r2SCAN run on K2CuC2O6 (Fdd2), at 9 GPa finished: average volume per atom = 11.6 Å3/atom; vs measured: K2CuC2O6 (Fdd2) at ambient pressure: volume = 14.11 Å³/atom (diffraction)
PBEsol run on Zn3NaRbO4 (Cm, no. 8) finished: average volume per atom = 13.7 Å3/atom
r2SCAN+D3(BJ)-ATM run on Ge2H4O2SSe (Pc), at 4 GPa finished: average volume per atom = 12.5 Å3/atom
MACE-MPA-0 (machine-learned potential) run on Cu3Ti (Pmmn, no. 59) finished: average volume per atom = 13.1 Å3/atom
r2SCAN+D3(BJ) run on perovskite MgGeO3 (Pnma, no. 62) finished: average volume per atom = 9.1 Å3/atom; vs measured: MgGeO3 (C2/c): volume = 10.88 Å³/atom (293 K, diffraction)
SevenNet-l3i5 (machine-learned potential) run on Ni7Ge (P-6m2, no. 187), +3.6% isotropic strain within the (0001) plane finished: average volume per atom = 11.6 Å3/atom
r2SCAN run on CaCu2TiS4 (I222), at 3 GPa finished: average volume per atom = 18.6 Å3/atom
r2SCAN run on NaLiH2S2 (Pm) finished: average volume per atom = 16.9 Å3/atom
PBEsol run on Ru2Co3Ni2 (R3m) (remark: not the ground state) finished: average volume per atom = 11.4 Å3/atom
r2SCAN+D4 run on C4H7BrINTe2 (Cc, no. 9), P = 9 GPa finished: average volume per atom = 11.9 Å3/atom
LDA run on LiNaK4B2P4 (Cm, no. 8), P = 1 GPa finished: average volume per atom = 23.0 Å3/atom
r2SCAN+rVV10 run on As2SbTe3 (P-3m1, no. 164) finished: average volume per atom = 28.6 Å3/atom
PBEsol run on Cr2Ti2CN3 (Cmm2, no. 35) finished: average volume per atom = 8.9 Å3/atom
optB88-vdW run on Nb2WMoSe8 (Pmm2) finished: average volume per atom = 22.3 Å3/atom
WC run on Pb3Y (Pm-3m, no. 221) finished: average volume per atom = 27.7 Å3/atom; vs measured: volume = 27.89 Å³/atom (diffraction)
PET-OMat-S (machine-learned potential) run on Ga3Al5P4As4 (P1, no. 1) finished: average volume per atom = 17.8 Å3/atom
MACE-MPA-0 (machine-learned potential) run on ordered Mg0.75Cd0.25O (Pmmm, no. 47) finished: average volume per atom = 10.8 Å3/atom
SevenNet-l3i5 (machine-learned potential) run on Ni3Co3FeMn (Cccm, no. 66) finished: average volume per atom = 10.9 Å3/atom
PBEsol+SOC run on Zr2N (I4_1/amd, no. 141) finished: average volume per atom = 16.0 Å3/atom
LDA run on Sr2MgSO6 (Fm-3m) finished: average volume per atom = 10.2 Å3/atom
rigid-ion Morse (force field) run on ordered Mg0.5Zn0.5O (I-42d, no. 122) finished: average volume per atom = 11.9 Å3/atom
r2SCAN+D3(BJ)-ATM run on C7H3F2N (P21/m), at 3 GPa finished: average volume per atom = 9.7 Å3/atom; vs measured: C7H3F2N (P21/m) at ambient pressure: volume = 11.80 Å³/atom (172 K, diffraction)
HSE06 run on GaZn2AuSr (I4mm, no. 107) finished: average volume per atom = 21.3 Å3/atom
PBEsol run on Zn4Co3Fe (P4/mmm, no. 123), -3% isotropic strain within the (001) plane finished: average volume per atom = 11.5 Å3/atom